DFT results

1T-HfSe2 (P-3m1), +2.4% shear strain between [11-20] and [0001] | rev-vdW-DF2 | mh* (harmonic average over directions) 0.275 mₑ | strain energy per atom 0.510 meV per atom | stress in shear 0.268 GPa
AlPt2Co (R3m) | PET-OMat-S (machine-learned potential) | elastic stiffness coefficient c44 59.04 GPa | VRH Poisson's ratio 0.325 | polycrystalline longitudinal elastic wave velocity vl 4.513 km s⁻¹ | S-wave velocity of the polycrystalline material 2.300 km s⁻¹ | θD from elastic constants 317.2 K
SnPdNiIn (P3m1) | revPBE | formation energy 0.06 eV/atom
Al5P2As2Sb (Imm2) | PBEsol | volume 23.0 Å³/atom
ordered Ga0.5In0.5 (R-3m) | PBE | D_calc 6.536 g/cc | mean nearest-neighbour distance 3.081 Å | lattice constant a 3.365 Å | lattice parameter c 14.35 Å | mean Ga-site bond distance (CN = 12) 3.223 Å
Hf2SrPbO6 (P4/mmm) | LDA (remark: doubtful) | mh* (harmonic average over directions) 0.530 mₑ
Co2Cu (P-3m1) | PBE | density of states N(E) averaged over approximately EF ± 0.2 eV 0.711 states/eV per atom | mean carrier speed at the Fermi energy 3.837 10⁵ m/s | spin polarization ratio near the Fermi energy -53.81 % | maximum atom-resolved spin moment 1.616 Bohr magnetons
cubic barium titanate | HSE06 | computed minimum direct band gap 3.225 eV [experimental value: band gap = 3.41 eV (thermal gap from high-temperature equilibrium conductivity (above 600 C), conductivity minimum vs PO2)]
β-cristobalite silica (I-42d), at p = 2.5 GPa | PBE (remark: without LO-TO splitting) | highest phonon wavenumber at q = 0 (without LO–TO splitting) 1072 cm⁻¹ [experimental value: SiO2 (rutile (stishovite), P42/mnm) at ambient pressure: highest zone-centre phonon = 967 cm⁻¹ (Raman scattering)]
Sn2GeSe6 (C2/m) | PBE+D3(BJ) | lattice constant a 13.66 Å | lattice parameter b 3.767 Å | lattice parameter c 8.876 Å | D_calc 5.877 g/cc | mean nearest-neighbour distance 2.651 Å | β (conventional cell) 104.2 °
gray antimony (Sb) | PBE+D3 (remark: doubtful) | density of states N(E) averaged over approximately EF ± 0.4 eV 0.161 states/eV per atom
NiAl3 (R-3m), -0.75% uniaxial strain along [0001] | EAM (force field) (remark: doubtful: it relaxed to a cell whose proportions differ from the given one's by over 8%) | volume 14.1 Å³/atom